| Compound | Space group | System | Method | Remark | Result | experiment |
|---|---|---|---|---|---|---|
| TbYCuInC | Pmm2 | (2,2) superlattice | DFT (r2SCAN) | - | computed band gap Eg 0.00 eV | - |
| NiCuSn4 | P4/mmm | - | MACE-MPA-0 (machine-learned potential) | - | bulk elastic modulus 69 GPa | - |
| anti-NiAs-type NbN | - | - | DFT (PBEsol) | - | atomic volume 10.4 Å³/atom | volume = 10.55 Å³/atom (diffraction) |
| Ru2CoNi2Al3 | R3m | - | DFT-LDA | doubtful: it includes the strain energy of another functional's geometry | enthalpy of formation -0.47 eV atom⁻¹ | - |
| ordered ZrCuSi0.5Ge0.5P | P-4m2 | (1,1) superlattice | hybrid DFT (HSE06) | - | computed band gap Eg 0.00 eV | - |
| HfZrTiAlN | Pmma | 2 + 2 superlattice | DFT (r2SCAN) | - | DOS near EF (about ±0.4 eV) 0.514 states/eV per atom | - |
| Li3AgH4Se2S2 | P2 | 2 + 2 superlattice | PET-OMat-S (machine-learned potential) | doubtful: the cell is unstable against strain in DFT | bulk elastic modulus 20 GPa | - |
| CaPd2GeSi | P4/nmm | - | DFT (PBEsol) | - | enthalpy of formation -0.77 eV atom⁻¹ | - |
| ordered Mo0.5W0.5 | P4/nmm | (4,4) superlattice | DFT (r2SCAN) | - | atomic volume 15.8 Å³/atom | - |
| Cu2O3 | Fdd2 | - | MACE-MPA-0+D3(BJ) (machine-learned potential) | - | Debye temperature (elastic) 425.4 K | - |
| NbFe2Pt | P4/mmm | - | DFT-LDA | - | DOS near EF (about ±0.4 eV) 0.965 states/eV per atom; degree of spin polarisation around EF -46.44 %; maximum spin magnetic moment on a single atom 1.535 μ_B | - |
| Cr4BC | P4/mbm | (2,2) superlattice | DFT (r2SCAN) | - | atomic volume 9.0 Å³/atom | - |